DFT results

monoclinic Li2SbSe3TeY (#6); GGA-PBEsol; formation energy -1.08 eV atom⁻¹
hexagonal AlAuS2 (#194); GGA-PBEsol; atomic volume 19.0 Å3/atom
tetragonal LaPb2 (#141); WC; DOS within ~0.2 eV of EF 0.580 states/eV per atom
monoclinic AlBiS2 (#15); SCAN+rVV10; DOS within ~0.4 eV of EF 0.101 states/eV per atom
RhNiMg2 (P4/mmm); r²SCAN+rVV10; atomic volume 14.1 Å3/atom
orthorhombic CaMg2Se3 (#71); MACE-MPA-0 (machine-learned potential); bulk modulus B 56 GPa
chalcopyrite zinc tin phosphide; GGA-PBEsol; wavenumber of the lowest-lying optical phonon at the Brillouin zone centre (negative if imaginary) 79.62 cm^-1; average κL at 300 K 38.97 W/(m K); phonon thermal conductivity κph in the plane normal to c at 300 K 38.12 W/(m K); c-axis lattice thermal conductivity at 300 K 40.67 W/(m K); mean phonon thermal conductivity κph at 300 K, excluding phonon-isotope scattering 44.94 W/(m K) [experiment: thermal conductivity = 4.2 W/(m K) (polycrystal, 300 K, flash thermal diffusivity)]
orthorhombic AsNa2O8PSr2 (#38); MACE-MPA-0 (machine-learned potential); atomic volume 15.2 Å3/atom
Al5P2As2Sb (Imm2); r²SCAN; directionally averaged hole effective mass (harmonic mean) 0.336 m_0
BeZn4Se4Te (Imm2); GGA-PBEsol (remark: doubtful); average ε∞ 7.533; direction-averaged n(0) 2.745
hexagonal CSi3 (#187), +2.25% equibiaxial strain in (0001), other strain components zero; r²SCAN; average nearest-neighbor distance ⟨dNN⟩ 2.052 angstrom; shortest C nearest-neighbour distance 1.929 angstrom; largest C–ligand distance in the first coordination shell 2.097 angstrom
Mg3Hf2TiIr3Ga3 (Imm2); GGA-PBEsol (remark: doubtful); average ε∞ 19.94; direction-averaged n(0) 4.466
Sn3TeSe5 (R3), +1.5% biaxial strain in the (0001) plane; HSE; theoretical direct gap Eg,dir 1.104 eV
triclinic Br2ClGa (#1), cell parameters taken from InClBr2; rVV10 (remark: without LO-TO splitting); top zone-centre optical mode 243 cm^-1
BaHfSb2 (R-3m); r²SCAN; mass density 7.193 g/cc; average nearest-neighbor distance ⟨dNN⟩ 3.084 angstrom; lattice parameter a 4.362 angstrom; lattice constant c 23.51 angstrom; mean bond length between the Sb site and its 3 nearest neighbours 2.961 angstrom
tetragonal As2In4NP (#82); PBEsol+D3(BJ); atomic volume 23.0 Å3/atom
Rb2ZrClI2Br3 (Fmm2); mBEEF; directionally averaged hole effective mass (harmonic mean) 1.120 m_0
SrPd2SiSb (I4mm); LDA; atomic volume 20.0 Å3/atom
tetragonal Al3InLa (#107); OFR2; atomic volume 22.2 Å3/atom
InGa4As5 (R3m); PET-OMat-S (machine-learned potential); elastic stiffness c44 29.84 GPa; Poisson's ratio νH in the Hill approximation 0.251; Vickers hardness (empirical model) 5.031 GPa; polycrystalline longitudinal sound velocity 4.430 km s⁻¹; shear sound speed (polycrystalline) 2.555 km s⁻¹; θD from elastic constants 288.8 K
NaPbIrH6 (F-43m); vdW-DF-cx; atomic volume 11.4 Å3/atom
monoclinic C3Mg2N6Zn (#12), under 8 GPa pressure; r²SCAN; theoretical direct gap Eg,dir 3.840 eV
tetragonal ClINa2 (#122); PET-OMat-S (machine-learned potential); bulk modulus B 13 GPa
monoclinic WZr5 (#12), cell parameters taken from Ta5W; GGA-PBEsol; wavenumber of the lowest-lying optical phonon at the Brillouin zone centre (negative if imaginary) 51.54 cm^-1